Crystal  Symmetry  Case  Method  Result  observed
rhombohedral SnPbBi2O6  R-3, rhombohedral  -  HSE06  computed smallest direct gap 2.781 eV  -
LaSc2In2N5  Imm2  on the lattice of YSc2In2N5  r2SCAN  computed smallest direct gap 1.170 eV  -
tetragonal Sn3GeO8  P-4m2, tetragonal  external pressure of 10 GPa  HSE06  computed smallest direct gap 4.090 eV  -
α-B  -  external pressure of 7.5 GPa  PBEsol  computed smallest direct gap 1.506 eV  B (amorphous): smallest direct gap 1.38 eV (film, from spectral dependence of imaginary permittivity, optical constants)
trigonal Zr3S2Se4  P-3m1, trigonal  -  TM  computed smallest direct gap 0.807 eV  -
BeZnSe2  Pna21  -  HSE06  computed smallest direct gap 3.669 eV  -
SrNiSO6  P312  -  HSE06  computed smallest direct gap 3.188 eV; polycrystalline shear modulus in the Voigt-Reuss-Hill approximation 70.38 GPa; VRH-averaged elastic modulus E 180.0 GPa; second-order elastic constant C11 303.3 GPa; second-order elastic constant C12 106.7 GPa; second-order elastic constant C13 65.96 GPa  -
tetragonal Ga2In3N5  I-4m2, tetragonal  -  HSE06  computed smallest direct gap 1.155 eV  -
cubic AlPtNb  F-43m, cubic  -  rSCAN  computed smallest direct gap 0.313 eV  -
rhombohedral BiRbS2  R3m, rhombohedral  -  HSE06  computed smallest direct gap 2.397 eV  -
rhombohedral AlSc2K3Sb3H3  R3, rhombohedral  -  HISS+SOC  computed smallest direct gap 2.389 eV  -
monoclinic Sr3Ba3Te2Se4  C2, monoclinic  -  HSE12  computed smallest direct gap 3.162 eV  -
trigonal PbClI  P3m1, trigonal  lattice parameters set to CaClI values  HSE06  computed smallest direct gap 3.357 eV  -
monoclinic AlBN2  Cm, monoclinic  (001) in-plane biaxial strain of -1.5%  rev-vdW-DF2  computed smallest direct gap 3.497 eV  -
monoclinic TiZrHfS6  Cm, monoclinic  ε_[010] = +1.2%, uniaxial  TASK  computed smallest direct gap 1.071 eV  -
GaAlN2  Pmn21  -  DD-RSH-CAM  computed smallest direct gap 4.855 eV  -
MgSiO3 post-perovskite  Cmcm, orthorhombic  ε_[010] = +2%, uniaxial  AM05  computed smallest direct gap 4.929 eV  unstrained MgSiO3 (enstatite, Pbca): band gap 8.8 eV (300 K, normal-incidence specular reflectance)
rhombohedral Bi3ScSe6  R3m, rhombohedral  -  GW (G0W0@PBEsol)  computed smallest direct gap 1.024 eV  -
trigonal HgMgTe2  P3m1, trigonal  external pressure of 2 GPa  HSEsol  computed smallest direct gap 1.046 eV  -
tetragonal PbInNaO4  I-4, tetragonal  -  r2SCAN  computed smallest direct gap 1.544 eV  -
rhombohedral AlYO3  R-3c, rhombohedral  -  HSE06  computed smallest direct gap 6.809 eV  -
monoclinic Pt2ZrS2Se4  C2/m, monoclinic  lattice parameters set to ZrSn2S2Se4 values  HSE06  computed smallest direct gap 1.589 eV  -
trigonal ZrCs2Cl6  P-3m1, trigonal  -  MS1  computed smallest direct gap 4.210 eV  ZrCs2Cl6 (Fm-3m): optical gap 4.77 eV (nanostructure, UV-visible absorption onset)
monoclinic BiLaCs2S4  P2/m, monoclinic  -  r2SCAN0  computed smallest direct gap 3.763 eV  -